We ran GFN1-xTB (tight binding) on MoW₃Se₈ in P6̄m2, #187 (remark: doubtful: it relaxed to a cell whose proportions differ from the given one's by over 8%) and found that its conduction-band effective mass is 0.92 m₀.
We ran PBEsol on cubic CdRbF₃ in Pm3̄m, #221 and found that its computed minimum direct band gap is 4.598 eV.
When SnO in Cmc2₁, #36 (at 6 GPa) is calculated with optB88-vdW, the computed minimum direct band gap is 1.417 eV. Measurements on SnO (P4/nmm) at ambient pressure find a smallest direct gap of 2.27 eV.
When WO₃ in Pm3̄m, #221 (-0.75% biaxial strain in the (110) plane) is calculated with PBEsol, the average volume per atom is 13.6 Å^3/atom. In the lab, unstrained WO3 (P21/c) shows a volume of 13.24 Å³/atom (diffraction).
When AlGa₂PAs₂ in P3m1, #156 (-1% biaxial strain in the (0001) plane) is calculated with PBE, the lattice constant a is 3.965 angstrom, the lattice parameter c is 9.844 angstrom, the ρ is 4.303 g/cm³, the average nearest-neighbor distance is 2.421 angstrom, the minimum first-shell distance around Ga is 2.415 angstrom and the maximum first-shell bond length around gallium is 2.481 angstrom.
When VTiGe₂Si₂ in C2, #5 (on the lattice of TiTaGe2Si2) is calculated with r2SCAN, the near-Fermi-level density of states (DOS, window half-width ≈ 0.2 eV) is 0.368 states/eV per atom.
We ran PBEsol on PbHgMo₄ in C2/m, #12 (at 12 GPa) and found that its D(E_F) is 0.686 states/eV per atom.
We ran PBE+D3(BJ) on HfSSe in C2/m, #12 (at 3 GPa) (remark: without LO-TO splitting) and found that its top zone-centre optical mode is 319 cm-1.
We ran PBE+D4 on 4H-ZnS (+1.6% biaxial strain in the (10-10) plane) and found that its m_h* (harmonic average over directions) is 0.430 m₀. When unstrained ZnS (phase not stated) is measured, the hole mass is 0.57 m_e (average weighted mass).
When Ba2SrCaTi4O12 in I4/mmm is calculated with PBE, the computed bandgap is 1.85 eV.
When GeBi₂S₂Te₂ in R3m, #160 is calculated with LDA, the formation energy is -0.09 eV atom⁻¹.
When In₃As₂Sb in Imm2, #44 is calculated with PBE (remark: doubtful), the VRH shear modulus G is 22.81 GPa, the Young's modulus E in the Hill approximation is 58.33 GPa, the Poisson's ratio (Hill) is 0.278, the empirical Vickers hardness estimate is 3.445 GPa, the polycrystalline longitudinal sound velocity is 3.723 km/s and the transverse acoustic velocity v_T in polycrystalline form is 2.063 km/s.
When Zn₂SnMgO₄ in P4̄2m, #111 (-0.8% uniaxial strain along [001]) is calculated with PBEsol (remark: doubtful), the m_h* (harmonic average over directions) is 1.539 m₀.
When H₂PbFe₂As₂O₁₀ in C2/m, #12 is calculated with LDA, the near-Fermi-level density of states (DOS, window half-width ≈ 0.4 eV) is 0.382 states/eV per atom, the spin polarisation near the Fermi level is -74.33 % and the maximum local spin moment is 2.566 μ_B.
When FeMn₂Te₃ in R3̄c, #167 is calculated with PBE, the near-Fermi-level density of states (DOS, window half-width ≈ 0.4 eV) is 1.014 states/eV per atom, the spin polarisation near the Fermi level is -39.32 % and the maximum local spin moment is 3.319 μ_B.
When zinc-blende CdTe in F4̄3m, #216 (-2% biaxial strain in the (001) plane) is calculated with WC, the computed bandgap is 0.60 eV. In experiments on unstrained CdTe (β, F-43m), the band gap is 1.44 eV (300 K).